Crystal, Space group, Functional, Remark, Atomic volume [Å3/atom], measured
VPd2, "C2/m, #12", SevenNet-0 (machine-learned potential), -, 14.6, VPd2 (Immm): volume = 14.18 Å³/atom (diffraction)
MgLuAlO4, "R3m, #160", SevenNet-l3i5 (machine-learned potential), -, 11.7, -
Cd5SSe4, I-4m2, r2SCAN, -, 28.1, -
Fe2AlCd11, "Cm, #8", MACE-MPA-0 (machine-learned potential), -, 20.6, -
CoPSe, "Pbca, #61", HSE06, -, 14.6, -
Hf2MoPd, P4/mmm, PBEsol, -, 17.6, -
Nb2GaC MAX phase, -, PBEsol, -, 14.2, -
ZrS2, "Fd-3m, #227", r2SCAN, -, 23.8, -
TeSeO4, Ima2, PBEsol, -, 15.3, TeSeO4 (P1): volume = 15.14 Å³/atom (diffraction)
CdIn7Sn, "Fmm2, #42", SevenNet-0 (machine-learned potential), -, 27.4, -
Fe2P2O7, "C2/m, #12", r2SCAN, -, 10.9, "Fe2P2O7 (P21/c): volume = 10.37 Å³/atom (296 K, diffraction)"
Y6PSe3S2, C2/m, r2SCAN, -, 22.9, -
K3Ag3Sb2, "R-3m, #166", SevenNet-0+D3(BJ) (machine-learned potential), -, 29.5, -
SrPd2Sb, "Pmmn, #59", PET-OMat-S (machine-learned potential), -, 24.1, -
Ti6NiAg3Al2, I4mm, EAM (force field), -, 17.1, -
As4TeS5, Cm, r²SCAN+D3(BJ), -, 22.7, -
InAlGaAs2Sb, "P1, #1", PBEsol, doubtful: it relaxed to a cell whose proportions differ from the given one's by over 8%, 26.4, -
Ag2ZnF5, "Cmcm, #63", PBEsol, -, 15.4, -
CsCl-type VRu, -, r2SCAN, "doubtful: a missing or small moment may come from starting with too little spin, or none", 13.3, volume = 13.50 Å³/atom (diffraction)
Gd3Pd3Cd2Sn, "Amm2, #38", PET-OMat-S (machine-learned potential), -, 22.7, -
SrAgZnSi2, I-4m2, PBEsol, -, 19.0, -
Pd4AuSnAs2, "Immm, #71", r2SCAN, doubtful: it relaxed to a cell whose proportions differ from the given one's by over 8%, 17.3, -
Ruddlesden-Popper Ba2SnO4, I4/mmm, PBEsol, -, 16.2, volume = 16.17 Å³/atom (diffraction)
La2NiGaSi2, "Imm2, #44", r2SCAN, -, 21.5, -